PBE0 run on Ga2AlAs3 in I-4m2, [100] axis strained uniaxially by +1.5% finished: calculated smallest direct gap = 2.146 eV
GW (G0W0@PBE) run on ScAlN2 in P3m1, with the lattice vectors of ScGaN2 finished: calculated smallest direct gap = 4.512 eV
PBE0 run on rutile SnO2 in P42/mnm finished: calculated smallest direct gap = 3.484 eV [observed: band gap 3.5 eV (rutile)]
GGA-PBEsol run on ScCuS2 in P3m1, +1.6% uniaxial strain along [0001] finished: calculated smallest direct gap = 1.483 eV [observed: unstrained ScCuS2 (P3m1): smallest direct gap 2.3 eV (optical absorption)]
GW (G0W0@PBE) run on cubic Rb2S, pressurized to 4 GPa finished: calculated smallest direct gap = 4.624 eV
PBE0 run on rocksalt SrSe finished: calculated smallest direct gap = 4.572 eV [observed: smallest direct gap 4.47 eV (single crystal, optical spectra)]
r2SCAN meta-GGA run on tetragonal BaO2, ε_biax = +2.4% in the (001) plane, all other strains zero finished: calculated smallest direct gap = 2.651 eV
B3LYP run on wurtzite HgSe in P63mc (remark: doubtful: the k-mesh, or the interpolation on it, may be too coarse) finished: calculated smallest direct gap = 0.394 eV [observed: HgSe (F-43m): band gap 0.0 eV (zero-gap material)]
GW (G0W0@PBE) run on BaHgO2 in R-3m, -1.5% biaxial strain in the (0001) plane, other dimensions held finished: calculated smallest direct gap = 4.395 eV
optB86b-vdW run on Ge2Si in I41/amd, (001)-plane biaxial strain: +2% finished: calculated smallest direct gap = 0.356 eV
HSE06+D3(BJ) run on rocksalt CsCl finished: calculated smallest direct gap = 6.378 eV [observed: CsCl (CsCl type, Pm-3m): band gap 8.3 eV (mostly low-temperature values)]
HSE06@PBE run on In2AlPSb2 in I-4m2 finished: calculated smallest direct gap = 0.835 eV
GW (G0W0@PBE) run on perovskite KMgF3, (001)-plane biaxial strain: +1.6% finished: calculated smallest direct gap = 11.53 eV
GGA-PBEsol run on vacancy-ordered double perovskite Cs2SnI6 (remark: doubtful: the gap is so narrow that the bands may be crossed or inverted) finished: calculated smallest direct gap = 0.139 eV
GGA-PBE run on AlBN2 in P-4m2 finished: calculated smallest direct gap = 3.117 eV
DFT-LDA run on half-Heusler YPdBi (remark: doubtful: the gap is so narrow that the bands may be crossed or inverted) finished: calculated smallest direct gap = 0.127 eV [observed: band gap 0.1 eV (4.6 K, scanning tunnelling spectroscopy)]